When ZrO2 (space group Pca2_1, no. 29) is calculated with HSE06@PBE, the theoretical smallest direct gap is 6.070 eV. In experiments on ZrO2 (monoclinic, P21/c), the smallest direct gap is 5.3 eV (electron energy loss spectroscopy).
When a 2D sheet of ZrSSe (space group P3m1, no. 156) (5 layers thick) is calculated with PBE+D3(BJ), the theoretical smallest direct gap is 1.152 eV.
We ran LDA on a 2D sheet of beta-ZrNBr (2 layers thick) and found that its theoretical smallest direct gap is 1.978 eV.
We ran HSE06@PBE on a (11-20) slab of Zn2PI (space group P3m1, no. 156) (film thickness 4.0 Å) and found that its theoretical smallest direct gap is 4.003 eV.
When a (1 1 0) slab of zinc blende GaP (space group F-43m, no. 216) (film thickness 7.8 Å) is calculated with PBE, the theoretical smallest direct gap is 1.867 eV. Experiment gives bulk GaP (F-43m) a smallest direct gap of 2.78 eV (298 K, at zone centre).
We ran HSE06+D3(BJ)-ATM on Mg2Zn3Te5 (space group R3m, no. 160) and found that its theoretical smallest direct gap is 2.425 eV.
We ran PBE on a (11-20) slab of SnGe (space group R-3m, no. 166) (8.8 Å film with H-terminated surfaces) and found that its theoretical smallest direct gap is 0.279 eV.
When a (0 0 1) slab of MgZnO2 (space group I4_1/amd, no. 141) (film thickness 4.3 Å) is calculated with HSE06@PBE, the theoretical smallest direct gap is 4.017 eV. Experimentally, MgZnO2 (alloy, P63mc) has a band gap of 4.5 eV (film).
We ran PBE0@PBE on K2NiF4-type Ba2PbO4 and found that its theoretical smallest direct gap is 3.774 eV.
We ran PBE on a (10-10) slab of layered hexagonal AlN (film thickness 17.2 Å) and found that its theoretical smallest direct gap is 1.878 eV. In experiments on AlN (F-43m), the smallest direct gap is 5.93 eV (film, spectroscopic ellipsometry).
We ran PBE+D3(BJ) on BiNbS2Se2 (space group Pm, no. 6) (remark: doubtful: the gap is so narrow that the bands may be crossed or inverted) and found that its theoretical smallest direct gap is 0.202 eV.
When a sheet of AuBr (space group P42/ncm) (2 layers) is calculated with HSE06@PBE, the theoretical smallest direct gap is 2.585 eV.